PET-OMat-S+D3(BJ) (machine-learned potential) predicts that Bi2InSbSe6 (Cm, no. 8) has a heat of formation of -0.4 eV per atom. DFT-PBE predicts that FePt2Ni4 (R-3m, no. 166) has a heat of formation of 0.0 eV per atom. PBE+D3(BJ) predicts that demicheleite-(Br) (BiSBr) has a heat of formation of -0.7 eV per atom. In the lab, it shows a formation enthalpy of -168.2 kJ/mol (powder, 298 K, decomposition pressure measurements). DFT (LDA) gives MoP (P-6m2) (remark: doubtful: it includes the strain energy of another functional's geometry) a heat of formation of -0.8 eV per atom. MACE-MPA-0+D3(BJ) (machine-learned potential) gives stishovite (SiO2) (P42/mnm) a heat of formation of -2.9 eV per atom. In the lab, it shows a formation enthalpy of -874.4 kJ/mol (stishovite, 298 K). DFT-PBEsol predicts that In2Ga6P6SbAs (P1, no. 1) has a heat of formation of -0.3 eV per atom. DFT-r2SCAN gives TaNb3N4 (C2, no. 5) a heat of formation of -1.3 eV per atom. DFT-r2SCAN gives La2Au6SnSiAl2 (C2/m, no. 12) (remark: doubtful: it includes the strain energy of another functional's geometry) a heat of formation of -0.6 eV per atom. optB88-vdW predicts that Al3InSb2Bi2 (Fmm2, no. 42) has a heat of formation of 0.0 eV per atom. r²SCAN+rVV10 predicts that a nanosheet of As4S3Se3 (Cm, no. 8) (1 layer) (remark: doubtful: it includes the strain energy of another functional's geometry) has a heat of formation of -0.1 eV per atom. SCAN predicts that PtIr3Ge2Si2 (Pm) (remark: doubtful: it includes the strain energy of another functional's geometry) has a heat of formation of -0.6 eV per atom. DFT-PBEsol gives Nb2AsP (Pc, no. 7) (remark: doubtful: it includes the strain energy of another functional's geometry) a heat of formation of -0.9 eV per atom. rev-vdW-DF2 gives MoSn2S6 (C2/m, no. 12) a heat of formation of -0.5 eV per atom. PET-MAD-S 1.6 (machine-learned potential) gives Sc2Pt3Si2 (Pbam, no. 55) a heat of formation of -1.3 eV per atom. DFT-PBE gives Co2NiSi6 (Immm) a heat of formation of -0.5 eV per atom. RPBE gives NbP (I4_1md, no. 109) (remark: doubtful: it includes the strain energy of another functional's geometry) a heat of formation of -1.0 eV per atom. SevenNet-0 (machine-learned potential) predicts that Hf2Sn2S3Se5 (Pm, no. 6) (remark: doubtful: it includes the strain energy of another functional's geometry) has a heat of formation of -0.9 eV per atom. DFT-PBE gives SnSiGe2O8 (P-1, no. 2) a heat of formation of -1.8 eV per atom. DFT-r2SCAN predicts that NbW2ZrSi4 (Pm, no. 6) has a heat of formation of -0.3 eV per atom. PET-OMAD-S (machine-learned potential) gives In3GaAl4P6As2 (Cm) a heat of formation of -0.4 eV per atom. PET-OMAD-S (machine-learned potential) gives HfVN2 (P-6m2, no. 187) a heat of formation of -1.5 eV per atom. DFT-PBEsol gives Li2AlInW4O16 (C2) (remark: doubtful: it includes the strain energy of another functional's geometry) a heat of formation of -2.2 eV per atom. MS2 predicts that InGa5P3As3 (Pm) (remark: doubtful: it includes the strain energy of another functional's geometry) has a heat of formation of -0.3 eV per atom. MACE-MPA-0 (machine-learned potential) predicts that In2Si2O7 (C2/m, no. 12) has a heat of formation of -2.4 eV per atom.